* C15 LaRh2: B3LYP formation energy per atom -0.89 eV per atom
* B11 TiAg: DFT-LDA formation energy per atom -0.08 eV per atom; vs measured: formation enthalpy = -3.199 kJ/mol (powder, direct synthesis calorimetry)
* MgO in Fm-3m: revPBE+D3 formation energy per atom -2.80 eV per atom; vs measured: formation enthalpy = -601.7 kJ/mol (NaCl type, 298 K)
* CoS2 in Pa-3, no. 205: B3LYP formation energy per atom -0.43 eV per atom; vs measured: formation enthalpy = -32.1 kcal/mol, or -0.464 eV/atom (cattierite, 298 K)
* 1T-ZrS2: PET-MAD (a learned potential that was trained on r²SCAN), at its own relaxed structure and not DFT's formation energy per atom -1.80 eV per atom; vs measured: formation enthalpy = -577.39 kJ/mol (α, 298 K)
* GdSi in Pnma, no. 62: HSEsol formation energy per atom -0.89 eV per atom
* Cu4O3 in I41/amd: PBE+D3 formation energy per atom -0.42 eV per atom
* argutite (GeO2): revTPSS formation energy per atom -1.71 eV per atom; vs measured: formation enthalpy = -580.1 kJ/mol (298.15 K)
* WCl4 in C2/m: vdW-DF3-opt2 formation energy per atom -1.06 eV per atom; vs measured: formation enthalpy = -443.5 kJ/mol
* cubic perovskite CaZrO3: revPBE+D3 formation energy per atom -3.12 eV per atom; vs measured: CaZrO3 (Pnma): formation enthalpy = -1776 kJ/mol (powder, 298.15 K, hydrofluoric acid solution calorimetry)
* Heusler Pd2TiSn: OFR2 formation energy per atom -0.60 eV per atom
* chalcopyrite CuInSe2 in I-42d, no. 122: HSE06+D3 formation energy per atom -0.54 eV per atom; vs measured: formation enthalpy = -200 kJ/mol
* K2Sn2S5 in C2/c: revPBE formation energy per atom -0.72 eV per atom
* Tl4Nb2S11 in P-1: vdW-DF3-opt2 formation energy per atom -0.60 eV per atom
* NaSb in P21/c, no. 14: HSE06+D3 formation energy per atom -0.40 eV per atom; vs measured: formation enthalpy = -64 kJ/mol (298 K, thermochemical tables)
* MgBr2 in P-3m1: r²SCAN+D4 formation energy per atom -1.73 eV per atom; vs measured: formation enthalpy = -524 kJ/mol (CdI2 type)
* ScRh3 in Pm-3m, no. 221: PET-OMATPES (a learned potential that was trained on r²SCAN), at its own relaxed structure and not DFT's formation energy per atom -0.64 eV per atom; vs measured: formation enthalpy = -0.536 eV per atom (give or take 0.015, by direct synthesis calorimetry)
* cubic Laves phase LaAl2 in Fd-3m: B3LYP formation energy per atom -0.58 eV per atom; vs measured: formation enthalpy = -151 kJ/mol (cubic, 298 K)
* NaBa2Cu3S5 in C2/m, no. 12: optB88-vdW formation energy per atom -1.13 eV per atom
* Tl3AsSe3 in R3m, no. 160: rev-vdW-DF2 formation energy per atom -0.30 eV per atom
* Ba3NiTa2O9 in P-3m1, no. 164: BLYP formation energy per atom -2.83 eV per atom
* cubic RbBH4 in F-43m, no. 216: r²SCAN+D3 formation energy per atom -0.46 eV per atom; vs measured: RbBH4 (Fm-3m): formation enthalpy = -246 kJ/mol, or -0.425 eV/atom (298 K)
* C14 TaFe2: r²SCANh formation energy per atom -0.02 eV per atom; vs measured: formation enthalpy = -0.199 eV/atom (298 K)
* cubic Laves phase GdFe2: PET-OMat (a learned potential that was trained on PBE), at its own relaxed structure and not DFT's formation energy per atom 0.02 eV per atom; vs measured: formation enthalpy = -34.79 kJ/mol (298 K, solution calorimetry in molten Al)